Calculated properties

1. Cd$_{4}$HgSe$_{5}$ [P3m1], +1.2% equibiaxial strain in (0001): DFT (r2SCAN) cell volume per atom 29.5 Å^3/atom
2. Sc$_{2}$InGaSe$_{6}$ [R3]: DFT-LDA (remark: doubtful: the gap is so narrow that the bands may be inverted) reciprocal of the direction-averaged inverse hole effective mass 0.475 m_0
3. KY2AgO4 [C2/m], -2.4% biaxial strain in the (010) plane: PET-MAD-S 1.6 (machine-learned potential) energy relative to the unstrained structure 10.39 meV/atom, average in-plane normal stress (+ tensile, − compressive) -4.652 GPa
4. SnAl$_{2}$ [Immm]: DFT (PBE) formation enthalpy 0.16 eV per atom
5. MoP [P$\bar{6}$m2], +2.4% equibiaxial strain in (0001): SevenNet-l3i5 (machine-learned potential) (remark: without LO-TO splitting) highest optical phonon frequency at Γ 361 cm⁻¹; vs lab value: unstrained MoP (P-6m2): highest zone-centre phonon = 409 cm⁻¹ (single crystal, Raman at room temperature)
6. SnSiO$_{4}$ [Cmmm], -1.5% biaxial strain parallel to (001), zero out-of-plane strain: PW91 energy relative to the unstrained structure 7.252 meV/atom, average in-plane normal stress (+ tensile, − compressive) -8.009 GPa
7. Ga$_{3}$AlO$_{6}$ [R3], +1% equibiaxial strain in (0001): DFT (PBE) energy relative to the unstrained structure 2.476 meV/atom, average in-plane normal stress (+ tensile, − compressive) 4.409 GPa
8. InAlPSb [Pmm2], +0.75% equibiaxial strain in (010): DFT (r2SCAN) unit cell dimension a 4.244 Å, length of lattice vector b 4.265 Å, cell length c 6.085 Å, volumetric mass density 4.440 g/cm³, average nearest-neighbor distance ⟨d$_{NN}$⟩ 2.540 Å, minimum distance from In to its nearest neighbors 2.598 Å
9. In$_{4}$PAs$_{2}$Sb [Amm2]: SevenNet-l3i5+D3(BJ) (machine-learned potential) cell volume per atom 29.3 Å^3/atom
10. spinel Y2CdS4 [Fd-3m], at 0.5 GPa: DFT (PBEsol) lowest optical phonon frequency at Γ (imaginary shown as negative) 51.61 cm⁻¹, optical anisotropy Δn (n$_{e}$ − n$_{o}$) 0.000
11. W$_{2}$MoS$_{9}$ [P$\bar{3}$m1]: SCAN (remark: doubtful: it includes the strain energy of another functional's geometry) formation enthalpy 0.02 eV per atom
12. Mg$_{2}$Bi [I4/mmm]: SevenNet-l3i5 (machine-learned potential) bulk modulus B 41 GPa
13. W$_{3}$MoSi$_{8}$ [P2/m], ε_[001] = +0.8%, uniaxial: DFT (PBEsol) cell volume per atom 13.4 Å^3/atom
14. Fe3Pt [Pm-3m]: DFT (PBE) (remark: doubtful) near-Fermi-level density of states (DOS, window half-width ≈ 0.2 eV) 1.474 states/eV per atom, Fermi-surface average of v$_{F}$ 3.701 10⁵ m/s
15. GaSc$_{4}$N$_{5}$ [I4/m]: DFT (PBEsol) static dielectric constant 64.7
16. CuSbPBr [P3m1], on the lattice of CuSbPI: optB88-vdW theoretical direct band gap 0.410 eV
17. Ca$_{2}$TiMnO$_{6}$ [P4/mmm]: WC (remark: not the ground state) largest on-site spin moment 2.577 μB
18. L10 TiGa, +2.4% equibiaxial strain in (001): DFT (PBE) (remark: without LO-TO splitting) highest optical phonon frequency at Γ 237 cm⁻¹
19. cubic LaFeO$_{3}$ [Pm$\bar{3}$m], at a pressure of 7.5 GPa: DFT (r2SCAN) (remark: doubtful) largest on-site spin moment 3.405 μB; vs lab value: LaFeO3 (Pnma) at ambient pressure: ordered moment = 3.77 μB (powder, for Fe, time-of-flight neutron diffraction)
20. AlGe$_{2}$TaO$_{6}$ [P4/mmm]: DFT (PBEsol) cell volume per atom 11.4 Å^3/atom
21. TaNbO$_{4}$ [Pmmm]: SevenNet-0 (machine-learned potential) bulk modulus B 219 GPa
22. SnGeO4 [P2/c]: DFT (r2SCAN) static dielectric constant 12.8
23. TiSiO4 [P63mc], +0.5% biaxial strain in the (0001) plane: DFT (PBEsol) theoretical direct band gap 4.077 eV
24. 1T-HfSe$_{2}$: vdW-DF2 (remark: without LO-TO splitting) highest optical phonon frequency at Γ 196 cm⁻¹
25. GeSi$_{2}$C$_{3}$ [Imm2]: rSCAN near-Fermi-level density of states (DOS, window half-width ≈ 0.2 eV) 0.229 states/eV per atom
26. V6GeSi [Pm-3], +2.4% uniaxial strain along [001], other dimensions held: DFT (PBE) near-Fermi-level density of states (DOS, window half-width ≈ 0.2 eV) 1.406 states/eV per atom, σ (uniaxial, tension positive) 6.218 GPa
27. Mn$_{2}$SSe [R$\bar{3}$m], +4.5% equibiaxial strain in (0001): DFT (PBEsol) theoretical electronic band gap 0.64 eV
28. Na2MgZnAs2 [P-4m2]: DFT-LDA reciprocal of the direction-averaged inverse hole effective mass 0.162 m_0, Voigt–Reuss–Hill shear modulus 25.22 GPa, Hill-averaged Young's modulus 63.24 GPa, elastic stiffness constant C$_{11}$ 97.47 GPa, elastic stiffness constant C$_{12}$ 12.51 GPa
29. wurtzite InSb [P63mc], -1.5% biaxial strain in the (0001) plane: DFT (PBEsol) lattice strain Δd/d$_{0}$ of the (0001) planes 0.825 %
30. ScGaO$_{3}$ [R3c]: DFT-LDA reciprocal of the direction-averaged inverse hole effective mass 1.943 m_0
31. MgCd$_{2}$ZnS$_{4}$ [P3m1], under uniaxial strain of +2% in the [1$\bar{1}$00] direction, other dimensions fixed: BLYP theoretical direct band gap 1.574 eV
32. LaYPt$_{4}$Ga$_{4}$ [P4mm], -1% equibiaxial strain in (001): DFT (PBEsol) cell volume per atom 18.3 Å^3/atom